DFT results

* ordered Cd0.5Zn0.5Cl2 (space group Fd-3m): r2SCAN+rVV10 theoretical density 3.23 g cm⁻³, E_compound − E_competing phases 269 meV per atom, energy of cohesion 2.53 eV atom⁻¹
* Cs2TlAsCl6 (space group Fm-3m): r2SCAN+rVV10 formation energy from the elements -1.57 eV atom⁻¹
* NiFeVO5 (space group C2/c): PBE+U formation energy from the elements -1.86 eV atom⁻¹
* InCl (space group Pnma), start: HSE06: GW (G0W0@HSE06) computed band gap Eg 2.46 eV
* Ba2CuPdO4 (space group P21/m): DFT-r2SCAN maximum local magnetic moment 0.48 μB, μ_0M_s 0.00 T, energy gain of the FM state over the most stable alternative spin configuration -74.1 meV per magnetic atom
* Sn (space group R-3m), no spin: DFT-r2SCAN average volume per atom 41.1 Å3/atom; vs experiment: Sn (I41/amd): volume = 27.05 Å³/atom (diffraction)
* Tl2CuNiCl6 (space group P4/mmm): r2SCAN+U average volume per atom 22.6 Å3/atom
* CsFeO2 (space group I-42d), transition: Néel: r2SCAN+U+rVV10 fit to orders Curie-Weiss temperature from energy mapping -1479 K, magnon bandwidth from energy mapping 141 meV, spin-wave velocity (total-energy mapping) 44.9 km/s